Calculated properties

LAK predicts that Sn2BiTaO6 (R-3) (lattice fixed to that of Pb2BiTaO6) has a CBM effective mass of 1.08 m₀. PET-OMat-S (machine-learned potential) gives CoNiGe4 (R-3m) a frequency of the lowest Γ-point optical mode (negative values denote imaginary frequencies) of 74.42 cm^-1. PBE gives alpha-Si3N4 a volumetric mass density of 3.117 g/cm³, an average nearest-neighbor distance ⟨d_NN⟩ of 1.739 Å, a cell parameter a of 7.809 Å, a c-axis length of 5.660 Å and a mean distance d_avg of the 4 nearest atoms from the Si site of 1.748 Å. Measurements on it find a density of 3.19 g/cm³ (α) and a = 7.748, c = 5.617 Å (α, polycrystal, X-ray diffraction). LDA predicts that defect chalcopyrite CdIn2Te4 (-0.8% strain applied along the [001] axis) has a CBM effective mass of 0.08 m₀. Experimentally, unstrained CdIn2Te4 (I-4) has an electron mass of 0.15 m_e (approximate, nearly independent of composition across the CdIn2Se4-CdIn2Te4 alloys, thermoelectric power). GFN1-xTB (tight binding) predicts that Ti (Fm-3m) has a Voigt–Reuss–Hill shear modulus of 63.12 GPa, a VRH-averaged elastic modulus E of 166.7 GPa, an elastic constant C11 of 226.4 GPa, an elastic constant C12 of 119.3 GPa, an elastic constant C44 of 70.44 GPa and a Poisson's ratio (Voigt–Reuss–Hill average) of 0.321. In the lab, Ti (alpha, hcp, P63/mmc) shows a Poisson's ratio of 0.33 (commercially pure). In the lab, Ti (hcp, P63/mmc) shows a Young's modulus of 110 GPa. In the lab, Ti (α hcp, P63/mmc) shows a shear modulus of 43 GPa. PBE+D3(BJ) gives CrVS4 (P-6m2) a cell parameter a of 3.068 Å, a c-axis length of 11.68 Å, a volumetric mass density of 4.030 g/cm³ and an average nearest-neighbor distance ⟨d_NN⟩ of 2.305 Å. PBE predicts that TaCo2 (Fd-3m) (lattice fixed to that of HfCo2) has an average nearest-neighbor distance ⟨d_NN⟩ of 2.577 Å and a mean distance d_avg of the 16 nearest atoms from the Ta site of 2.889 Å. PBE predicts that CaB2PtO6 (R-3) (+1% biaxial strain in the (10-10) plane) has a c-axis length of 16.38 Å, a volumetric mass density of 5.272 g/cm³, an average nearest-neighbor distance ⟨d_NN⟩ of 1.553 Å, a shortest Ca nearest-neighbour distance of 2.393 Å, a longest Ca–neighbour distance in the first coordination sphere of 2.406 Å and an out-of-plane strain normal to (10-10) of -0.764 %. PET-MAD-S 1.6 (machine-learned potential) gives ordered Si0.5Ge0.5O2 (Cmmm) a frequency of the lowest Γ-point optical mode (negative values denote imaginary frequencies) of 199.3 cm^-1. PBE gives PbMnS3 (P6_3mc) a max. atomic spin moment m_s of 2.748 μB. PBEsol predicts that a sheet of InSbSe2Te has an average nearest-neighbor distance ⟨d_NN⟩ of 2.805 Å, a thickness t measured between outermost atomic centres of 6.806 Å, a cell parameter a of 4.077 Å and a mean distance d_avg of the 6 nearest atoms from the In site of 2.886 Å. r2SCAN predicts that a two-dimensional structure of PbO (remark: doubtful: two programs disagree under PBEsol) has an ionization energy of 5.06 eV. SevenNet-l3i5+D3(BJ) (machine-learned potential) gives ordered Sn0.25Si0.75O2 (Pmm2) a Voigt–Reuss–Hill shear modulus of 138.6 GPa, a VRH-averaged elastic modulus E of 353.3 GPa, a highest zone-center phonon frequency of the computed cell of 960.6 cm^-1 and an E − E(Immm ordering) of 24.57 meV per atom. LDA gives Al3P2As (P3m1) an atomic volume of 20.8 Å³/atom. rSCAN gives α-GeSe (Pnma) (-0.75% uniaxial strain along [001]) a CBM effective mass of 0.25 m₀. SevenNet-l3i5 (machine-learned potential) predicts that ordered Al0.75In0.25P (P-43m) (ε_biax = +1% in the (001) plane) has a frequency of the lowest Γ-point optical mode (negative values denote imaginary frequencies) of 102.3 cm^-1. r2SCAN predicts that Pb3ZrTi2O9 (Cmmm) (at 3 GPa) has a theoretical E_g of 2.45 eV. PBE predicts that Tm2CoGe2 (C2/m) has a cell parameter a of 10.28 Å, a lattice parameter b of 4.159 Å, a c-axis length of 10.07 Å and a conventional-cell β of 117.4 °. PBEsol predicts that LiNbO2S (Cc) has a shortest Nb nearest-neighbour distance of 1.846 Å and a longest Nb–neighbour distance in the first coordination sphere of 2.174 Å. PBEsol predicts that Li3As (P6_3/mmc) has a static dielectric constant ε_0 of 12.0. revPBE+D3(BJ) gives As2STe2 (R3m) a frequency of the lowest Γ-point optical mode (negative values denote imaginary frequencies) of 16.21 cm^-1. PBE gives WN (P6_3mc) ((0001) plane strained biaxially by -3.6%, remaining dimensions unchanged) a frequency of the lowest Γ-point optical mode (negative values denote imaginary frequencies) of 64.70 cm^-1. PBEsol gives Be2Zn2SeSTe2 (P3m1) an atomic volume of 21.6 Å³/atom. PBE predicts that bct Sn (I4/mmm) has an atomic volume of 27.7 Å³/atom. When it is measured, the volume is 29.51 Å³/atom (diffraction). PET-OMAD-S (machine-learned potential) predicts that Rb3TiF7 (P4/mbm) (-0.5% strain applied along the [100] axis) has an atomic volume of 17.6 Å³/atom. In experiments on unstrained Rb3TiF7 (P4/mbm), the volume is 18.28 Å³/atom (diffraction). LDA predicts that LiBSiO4 (I-4) has a theoretical E_g (direct) of 6.956 eV. PBE+D3(BJ) predicts that TlGaSeTe (P-6m2) has a ΔH_f of -0.24 eV/atom. PET-MAD-S 1.6 (machine-learned potential) predicts that TaNb4CrN6 (P3m1) (-0.8% strain applied along the [11-20] axis) has an atomic volume of 10.4 Å³/atom. r2SCAN predicts that ordered In0.625Al0.375N (C2/m) (C2/m-type order, 58% pairs of dissimilar atoms) (remark: doubtful: the cells may differ in a second way, such as a distortion that only some of them made, so their differences needn't come from the stated change) has a theoretical E_g of 1.15 eV. PBEsol predicts that KLuS2 (R-3m) ((10-10) plane strained biaxially by +3%, remaining dimensions unchanged) has an E(ε) − E(0) of 14.72 meV per atom and a mean in-plane stress (negative in compression) of 3.053 GPa. rSCAN gives β-GaN a theoretical E_g of 2.15 eV. In the lab, it shows a band gap of 3.3 eV (zincblende, extrapolated to 0 K). rigid-ion Morse (force field) predicts that ordered BaZr0.5Ti0.5O3 (Pmm2) (at 6 GPa) (remark: doubtful) has an atomic volume of 13.4 Å³/atom.